Task: estimate the r²SCAN result for LiMgSbO4 (Imma).
Answer: number of 5s electrons per antimony atom in filled states 0.8, DOS-weighted average of E − E_VBM over occupied Sb 5s states -7.39 eV, number of 5p electrons per antimony atom in filled states 1.1, DOS-weighted average of E − E_VBM over occupied Sb 5p states -4.11 eV, number of 2p electrons per oxygen atom in filled states 5.2 and DOS-weighted average of E − E_VBM over occupied O 2p states -1.88 eV

Task: estimate the r²SCAN result for GeNb₆Sb (Pm3̄, cubic).
Answer: reflectance at a wavelength of 450 nm 55 %, reflectance at a wavelength of 550 nm 55 %, reflectance at a wavelength of 633 nm 57 % and reflectance at a wavelength of 650 nm 57 %

Q: What does r²SCAN give for CoTh₂ (C2/m, monoclinic)?
A: The number of 6d electrons per thorium atom in filled states is 2.9, the occupied Th 6d band center relative to the Fermi level is -1.92 eV, the number of 5f electrons per thorium atom in filled states is 0.5, the occupied Th 5f band center relative to the Fermi level is -1.28 eV, the number of 3d electrons per cobalt atom in filled states is 7.9 and the occupied Co 3d band center relative to the Fermi level is -1.86 eV.

Q: What does r2SCAN+rVV10 give for C30H24Cl6N4O8Zn2 (P-1)?
A: The H–C nearest-neighbor distance is 1.08 angstrom, the C–O nearest-neighbor distance is 1.25 angstrom, the N–C nearest-neighbor distance is 1.32 angstrom, the first-neighbor distance r(C–C) is 1.38 angstrom, the C–Cl nearest-neighbor distance is 1.73 angstrom and the Zn–O nearest-neighbor distance is 1.95 angstrom.

Q: What does r²SCAN give for Sc4CO2N (I4/mmm)?
A: The Vzz at the C nucleus is -0.05 ×10²¹ V/m², the carbon electric field gradient (EFG) asymmetry parameter is 0.00, the Vzz at the O nucleus is -1.45 ×10²¹ V/m², the oxygen electric field gradient (EFG) asymmetry parameter is 0.00, the absolute value of the nuclear quadrupole coupling constant of oxygen is 0.895 MHz and the highest O NQR frequency is 0.268 MHz.

Task: estimate the r²SCAN result for AgIn₄Pt (P4/mmm, tetragonal).
Answer: imaginary part of the dielectric constant due to interband transitions at 3 eV 7.2 and imaginary part of the dielectric constant due to interband transitions at 5 eV 4.0

Task: estimate the r²SCAN result for Ba2RhAu3In4 (P-4m2).
Answer: imaginary part of the dielectric constant due to interband transitions at 3 eV 6.3 and imaginary part of the dielectric constant due to interband transitions at 5 eV 5.6

Task: estimate the r²SCAN result for La₂PdPt₂ (Immm, orthorhombic).
Answer: C11 120 GPa, C12 79.4 GPa, C13 84.2 GPa, C22 136 GPa, C23 76.8 GPa and C33 157 GPa

Q: What does r2SCAN+rVV10 shifted to the HSE06 gap give for Ba₂Bi₂Mg (Cmc2₁, orthorhombic)?
A: The refractive index n along [100] at λ = 589 nm is 3.84, the index of refraction for b-polarized light (589 nm) is 4.25 and the index of refraction along c at a wavelength of 589 nm is 4.23.

Task: estimate the r²SCAN result for O₁₂Sc₄Zr₃ (P1, triclinic).
Answer: C45 -8.4 GPa, C46 -0.8 GPa and C56 0.2 GPa

Task: estimate the r²SCAN result for Au₈Sn₃Sr₃ (Pnnm, orthorhombic).
Answer: mean atomic volume 23.3 Å^3/atom
When it is measured, the volume is 22.72 Å³/atom (273 K, diffraction).

Q: What does r²SCAN give for InRh₂Y₂ (C2/c, monoclinic)?
A: The C44 is 27.1 GPa, the C55 is 27.9 GPa, the C66 is 37.5 GPa, the C15 is -12.0 GPa, the C25 is 4.5 GPa and the C35 is 6.2 GPa.